{"compound": "GaAl3N3As", "space_group": "P3m1", "system": "-2.4% biaxial strain in the (0001) plane", "method": "DFT (PBEsol)", "remark": "without LO-TO splitting", "highest zone-center phonon frequency [cm⁻¹]": 708}
{"compound": "In2S2BrI", "space_group": "Cm", "method": "PET-OMat-S+D3(BJ) (machine-learned potential)", "remark": "without LO-TO splitting", "highest zone-center phonon frequency [cm⁻¹]": 301}
{"compound": "monoclinic ordered BBr₀.₅I₂.₅", "space_group": "No. 6", "system": "external pressure of 6 GPa", "method": "rVV10", "remark": "without LO-TO splitting", "highest zone-center phonon frequency [cm⁻¹]": 727}
{"compound": "Pb2IrO3", "space_group": "Immm", "method": "hybrid DFT (HSE06)", "remark": "without LO-TO splitting", "highest zone-center phonon frequency [cm⁻¹]": 777}
{"compound": "chalcopyrite cadmium germanium arsenide", "system": "applied [001]–[110] shear of +2.4%", "lab value": "CdGeAs2 (I-42d): highest zone-centre phonon 274 cm⁻¹ (at room temperature, by Raman scattering, on a slice of an ingot)", "method": "DFT (PBEsol)", "remark": "without LO-TO splitting", "highest zone-center phonon frequency [cm⁻¹]": 262}
{"compound": "tetragonal Al₄NP₂Sb", "space_group": "No. 115", "method": "DFT (r2SCAN)", "remark": "without LO-TO splitting", "highest zone-center phonon frequency [cm⁻¹]": 500}
{"compound": "Hf2N2S", "space_group": "I4/mmm", "method": "WC", "remark": "without LO-TO splitting", "highest zone-center phonon frequency [cm⁻¹]": 670}
{"compound": "hcp Ag", "space_group": "P63/mmc", "system": "+2.25% shear strain between [11-20] and [0001]", "method": "SCC-DFTB (tight binding)", "remark": "without LO-TO splitting", "highest zone-center phonon frequency [cm⁻¹]": 108}
{"compound": "trigonal HfZr₂S₂Se₄", "space_group": "No. 156", "system": "under biaxial strain of +1.5% in the (0001) plane, other dimensions fixed", "method": "r²SCAN+D3(BJ)", "remark": "without LO-TO splitting", "highest zone-center phonon frequency [cm⁻¹]": 312}
{"compound": "trigonal gallium aluminum nitride (Ga₅AlN₆)", "space_group": "No. 156", "method": "DFT (PBEsol)", "remark": "without LO-TO splitting", "highest zone-center phonon frequency [cm⁻¹]": 777}
{"compound": "rhombohedral As₂SSe₂", "space_group": "No. 166", "method": "r²SCAN+D3(BJ)", "remark": "without LO-TO splitting", "highest zone-center phonon frequency [cm⁻¹]": 270}
{"compound": "Hf2TiMoN4", "space_group": "P2/m", "method": "DFT (PBEsol)", "remark": "without LO-TO splitting", "highest zone-center phonon frequency [cm⁻¹]": 593}
{"compound": "orthorhombic calcium magnesium cadmium oxide (CaMg₂CdO₄)", "space_group": "No. 65", "system": "biaxially strained by +1.5% in the (001) plane", "method": "DFT (PBEsol)", "remark": "without LO-TO splitting", "highest zone-center phonon frequency [cm⁻¹]": 550}
{"compound": "orthorhombic tellurium dioxide (TeO₂)", "space_group": "No. 43", "system": "under biaxial strain of +3% in the (001) plane, other dimensions fixed", "lab value": "TeO2 (P41212): highest zone-centre phonon 786 cm⁻¹ (at 85 K, by Raman scattering, on a single crystal)", "method": "DFT (r2SCAN)", "remark": "without LO-TO splitting", "highest zone-center phonon frequency [cm⁻¹]": 758}
{"compound": "rock-salt scandium nitride", "space_group": "No. 225", "system": "biaxially strained by -1.5% in the (110) plane", "lab value": "ScN (Fm-3m): highest zone-centre phonon 340.7 cm⁻¹ (film, spectroscopic ellipsometry)", "method": "PET-OMat-S (machine-learned potential)", "remark": "without LO-TO splitting", "highest zone-center phonon frequency [cm⁻¹]": 328}
{"compound": "cubic Ra₂ZnSO₆", "space_group": "No. 225", "method": "HISS", "remark": "without LO-TO splitting", "highest zone-center phonon frequency [cm⁻¹]": 718}
{"compound": "KTlH2Br4", "space_group": "I422", "system": "on the lattice of KTlH2Cl4", "method": "DFT (r2SCAN)", "remark": "without LO-TO splitting", "highest zone-center phonon frequency [cm⁻¹]": 987}
{"compound": "cubic TaNiGa intermetallic", "space_group": "No. 216", "system": "biaxially strained by +2% in the (001) plane", "method": "hybrid DFT (HSE06)", "remark": "without LO-TO splitting", "highest zone-center phonon frequency [cm⁻¹]": 264}
{"compound": "trigonal hafnium carbide (Hf₂C)", "space_group": "No. 162", "method": "DFT (PBEsol)", "remark": "without LO-TO splitting", "highest zone-center phonon frequency [cm⁻¹]": 577}
{"compound": "tetragonal SrRh₂SiAs", "space_group": "No. 107", "method": "PET-OMAD-S (machine-learned potential)", "remark": "without LO-TO splitting", "highest zone-center phonon frequency [cm⁻¹]": 338}
{"compound": "monoclinic La₃NOS₂", "space_group": "No. 12", "system": "applied [100]–[010] shear of +1.5%", "method": "DFT (r2SCAN)", "remark": "without LO-TO splitting", "highest zone-center phonon frequency [cm⁻¹]": 533}
{"compound": "monoclinic hafnium triselenide (HfSe₃)", "space_group": "No. 11", "system": "applied [100]–[010] shear of +1.5%", "lab value": "unstrained HfSe3 (P21/m): highest zone-centre phonon 295 cm⁻¹ (298 K, Ag mode, Raman)", "method": "r²SCAN+D3(BJ)", "remark": "without LO-TO splitting", "highest zone-center phonon frequency [cm⁻¹]": 294}
{"compound": "hexagonal Nb₅Zn intermetallic", "space_group": "No. 189", "system": "fixed Zr₅Zn cell", "method": "DFT (PBEsol)", "remark": "without LO-TO splitting", "highest zone-center phonon frequency [cm⁻¹]": 141}
{"compound": "SrGe2I6", "space_group": "C2/m", "method": "rVV10", "remark": "without LO-TO splitting", "highest zone-center phonon frequency [cm⁻¹]": 155}
{"compound": "tetragonal AgAu₂In intermetallic", "space_group": "No. 123", "method": "DFT (r2SCAN)", "remark": "without LO-TO splitting", "highest zone-center phonon frequency [cm⁻¹]": 141}
{"compound": "tetragonal Hf₃Fe₂Ni intermetallic", "space_group": "No. 123", "method": "DFT (PBEsol)", "remark": "without LO-TO splitting", "highest zone-center phonon frequency [cm⁻¹]": 225}
{"compound": "hexagonal K₃BO₃", "space_group": "No. 176", "method": "MACE-MPA-0+D3(BJ) (machine-learned potential)", "remark": "without LO-TO splitting", "highest zone-center phonon frequency [cm⁻¹]": 1104}
{"compound": "hexagonal LaCu₂Ni₃ intermetallic", "space_group": "No. 191", "method": "HSEsol", "remark": "without LO-TO splitting", "highest zone-center phonon frequency [cm⁻¹]": 296}
{"compound": "monoclinic iron chromium sulfide (FeCr₂S₄)", "space_group": "No. 12", "lab value": "FeCr2S4 (cubic spinel, Fd-3m): highest zone-centre phonon 380 cm⁻¹ (single crystal, FIR reflectivity)", "method": "SevenNet-0 (machine-learned potential)", "remark": "without LO-TO splitting", "highest zone-center phonon frequency [cm⁻¹]": 405}
{"compound": "cubic Hf₂PdAg intermetallic", "space_group": "No. 225", "method": "DFT (PBEsol)", "remark": "without LO-TO splitting", "highest zone-center phonon frequency [cm⁻¹]": 132}
{"compound": "Tl2ZrCl4IBr", "space_group": "Cm", "system": "+3% biaxial strain in the (001) plane", "method": "DFT (r2SCAN)", "remark": "without LO-TO splitting", "highest zone-center phonon frequency [cm⁻¹]": 301}
{"compound": "cubic rubidium potassium rhodium fluoride (Rb₂KRhF₆)", "space_group": "No. 225", "method": "DFT (PBEsol)", "remark": "without LO-TO splitting", "highest zone-center phonon frequency [cm⁻¹]": 553}